When LiCO₂Br (#87) is calculated with r2SCAN+rVV10, the net magnetic moment μ is 0.00 Bohr magnetons per atom. We ran r2SCAN+U on NaFeIO₆ (#5) and found that its net magnetic moment μ is 0.00 Bohr magnetons per atom. We ran r2SCAN+rVV10 on KSbS₃ (#38) and found that its net magnetic moment μ is 0.00 Bohr magnetons per atom. When Ti₂FeNi (#225) is calculated with r²SCAN, the net magnetic moment μ is 0.27 Bohr magnetons per atom. When K₂SrSnI₆ (#5) is calculated with r²SCAN, the net magnetic moment μ is 0.00 Bohr magnetons per atom. We ran r2SCAN+rVV10 on GdRu₂Si₂ (#139) and found that its net magnetic moment μ is 1.44 Bohr magnetons per atom. As measured, it has a saturation moment per atom of 1.4 μB (ThCr2Si2-type tetragonal, forced ferromagnetic, single crystal, 5 K, magnetization). When Li₃Ge (#225) is calculated with GGA-PBE, the net magnetic moment μ is 0.00 Bohr magnetons per atom. We ran GGA-PBE on Th3P4-type titanium(IV) nitride and found that its net magnetic moment μ is 0.00 Bohr magnetons per atom.